{"formula": "Mg2SnPb2S5", "sg": "R3m", "xc": "PET-MAD-S 1.6 (machine-learned potential)", "formation energy [eV/atom]": -1.00}
{"formula": "ZrSi2Ge3", "sg": "I-4m2", "xc": "MACE-MPA-0 (machine-learned potential)", "remark": "without LO-TO splitting", "ω_max(Γ) [cm-1]": 308}
{"formula": "Pt3CoGeSi3", "sg": "Pm", "case": "-1% (010) biaxial strain", "xc": "vdW-DF-cx", "electronic DOS in a window of about ±0.2 eV centered on the Fermi energy [states/eV per atom]": 0.281, "energy difference ΔE with respect to the unstrained lattice [meV atom⁻¹]": 2.133, "average in-plane stress (σxx + σyy)/2 (tensile > 0) [GPa]": -2.222}
{"formula": "GaSc2Y2N5", "sg": "Cm", "case": "in the Y2Sc2InN5 lattice", "xc": "PBEsol", "average nearest-neighbor distance ⟨dNN⟩ [Å]": 2.173, "average Ga-site bond length (6 nearest neighbors) [Å]": 2.361}
{"formula": "MnFeBr4", "case": "sheet", "xc": "PBEsol", "cell length a [Å]": 3.713, "unit cell dimension b [Å]": 6.477, "average nearest-neighbor distance ⟨dNN⟩ [Å]": 2.601, "height difference Δz between the highest and lowest atoms [Å]": 3.002, "smallest first-neighbour distance of bromine [Å]": 2.593, "distance from Br to its farthest first-shell neighbor [Å]": 2.648}
{"formula": "AgHgAsS3", "sg": "Cc", "xc": "PW91", "remark": "doubtful: it includes the strain energy of another functional's geometry", "formation energy [eV/atom]": -0.14}
{"formula": "TiHf2GeO8", "sg": "Cm", "case": "-0.5% (001) biaxial strain", "xc": "optB88-vdW", "theoretical Eg [eV]": 3.05}
{"formula": "CrPS4", "sg": "C2/m", "case": "AFM, alternating (110) planes", "xc": "r2SCAN", "largest atomic spin magnetic moment [μB]": 2.898, "measured": "CrPS4 (C2/m): ordered moment = 2.8 μB (for Cr, give or take 0.1, at 3 K, by neutron diffraction, on a powder)"}
{"formula": "antiperovskite SnSr3O", "case": "-3% uniaxial strain parallel to [110]", "xc": "PET-MAD-S 1.6 (machine-learned potential)", "energy difference ΔE with respect to the unstrained lattice [meV atom⁻¹]": 7.273, "uniaxial tensile stress (negative in compression) [GPa]": -2.889}
{"formula": "Al2BiLaO6", "sg": "P42/mcm", "case": "pressure: 16 GPa", "xc": "HSEsol", "remark": "doubtful: the step to a band edge, which was taken from another method's bands, may not hold here", "theoretical Eg [eV]": 4.33}
{"formula": "Mo2MnCuO8", "sg": "P-1", "xc": "PBE+U", "net magnetization [μ_B/atom]": 0.33}
{"formula": "PbZn2S2Se", "sg": "P3m1", "case": "on the lattice of HgZn2S2Se", "xc": "PBE", "harmonic average of the effective mass of holes over crystal directions [m_e]": 0.905}
{"formula": "Cs2LiInBr6", "sg": "Fm-3m", "xc": "PBE", "lowest Γ-point phonon frequency excluding acoustic modes (imaginary reported as negative) [cm-1]": 19.55}
{"formula": "ZrHfO4", "sg": "P-4m2", "xc": "revPBE", "formation energy [eV/atom]": -3.33}
{"formula": "ZnPb3O4", "sg": "P4mm", "case": "+1% uniaxial strain along [100]", "xc": "PBE+D3(BJ)", "remark": "without LO-TO splitting", "ω_max(Γ) [cm-1]": 489}
{"formula": "RhFeGe", "sg": "P-62m", "xc": "PBEsol", "ρ [g/cc]": 9.344, "average nearest-neighbor distance ⟨dNN⟩ [Å]": 2.459, "cell length a [Å]": 6.437, "c [Å]": 3.437, "average Fe-site bond length (11 nearest neighbors) [Å]": 2.720}
{"formula": "Pb2ZnS3", "sg": "I4/mmm", "xc": "MACE-MPA-0 (machine-learned potential)", "lowest Γ-point phonon frequency excluding acoustic modes (imaginary reported as negative) [cm-1]": -135.8}
{"formula": "ZrCdO3", "sg": "R3c", "case": "+3% uniaxial strain parallel to [1-100]", "xc": "PBEsol", "volume per atom [Å³/atom]": 13.0}
{"formula": "GaP", "sg": "R-3m", "xc": "MACE-MPA-0 (machine-learned potential)", "bulk modulus B [GPa]": 84, "measured": "GaP (F-43m): bulk modulus = 88.7 GPa"}
{"formula": "GeSi3O8", "sg": "C2/m", "case": "+1.5% biaxial (100) strain at constant perpendicular cell length", "xc": "rigid-ion Morse (force field)", "energy difference ΔE with respect to the unstrained lattice [meV atom⁻¹]": 8.802, "average in-plane stress (σxx + σyy)/2 (tensile > 0) [GPa]": 10.57}
{"formula": "Si7C4Ge3", "sg": "Cm", "xc": "PET-OMAD-S (machine-learned potential)", "bulk modulus B [GPa]": 132}
{"formula": "Co2MoTiSi2", "sg": "Pmc21", "xc": "PBE", "formation energy [eV/atom]": -0.64}
{"formula": "ZrHfGe2O8", "sg": "P2", "case": "strained +1.12% in shear between [010] and [001]", "xc": "PET-OMAD-S (machine-learned potential)", "energy difference ΔE with respect to the unstrained lattice [meV atom⁻¹]": 0.229, "shearing stress (τ) [GPa]": 0.538}
{"formula": "TaCsS3", "sg": "P63mc", "case": "+2% biaxial (0001) strain at constant perpendicular cell length", "xc": "HSE06@PBE", "theoretical min. direct gap [eV]": 1.351}
{"formula": "PtHfS4", "sg": "P2/m", "xc": "GW (G0W0 from PBE)", "remark": "doubtful: the step to a band edge, which was taken from another method's bands, may not hold here", "theoretical Eg [eV]": 1.34}
{"formula": "Bi2Sb2Se3Te3", "sg": "Cm", "case": "-2% uniaxial strain parallel to [010]", "xc": "LAK", "theoretical Eg [eV]": 0.38}
{"formula": "Al4PAs2Sb", "sg": "Amm2", "xc": "SevenNet-l3i5+D3(BJ) (machine-learned potential)", "volume per atom [Å³/atom]": 23.7}
{"formula": "Sn2S3Se", "sg": "P3m1", "case": "-1.5% (11-20) biaxial strain", "xc": "PBE+D3(BJ)", "energy difference ΔE with respect to the unstrained lattice [meV atom⁻¹]": 2.689, "average in-plane stress (σxx + σyy)/2 (tensile > 0) [GPa]": -1.229}
{"formula": "PbZr2O3", "sg": "P-6m2", "xc": "PBEsol", "electronic DOS in a window of about ±0.2 eV centered on the Fermi energy [states/eV per atom]": 0.550}
{"formula": "Al2In3BAs6", "sg": "Cm", "xc": "SevenNet-0 (machine-learned potential)", "Hill-averaged shear modulus GH [GPa]": 22.67, "Hill-averaged Young's modulus [GPa]": 60.02, "VRH Poisson's ratio": 0.324, "empirical-model Hv [GPa]": 3.423, "longitudinal sound velocity vl (polycrystalline) [km s⁻¹]": 4.230, "polycrystalline transverse sound velocity [km s⁻¹]": 2.159}
{"formula": "AlIn3O6", "sg": "Cm", "xc": "PBE", "theoretical Eg [eV]": 0.95}
{"formula": "Cd6S3SeTe2", "sg": "P3m1", "case": "+0.75% uniaxial strain parallel to [11-20]", "xc": "PBEsol", "mean lateral strain ε_lat [%]": -0.294}